DFT results

In the lab, C4H12Br6O4Ta2 (P-1) at ambient pressure shows a volume of 14.38 Å³/atom (100 K, diffraction). With r2SCAN+D3(BJ)-ATM+SOC, we obtain for C4H12Br6O4Ta2 in P-1 (at 0.5 GPa) a volume of 14 Å³/atom.
With DFT-r2SCAN, we obtain for O7Pb2Sr3 in Cmcm a volume of 16 Å³/atom.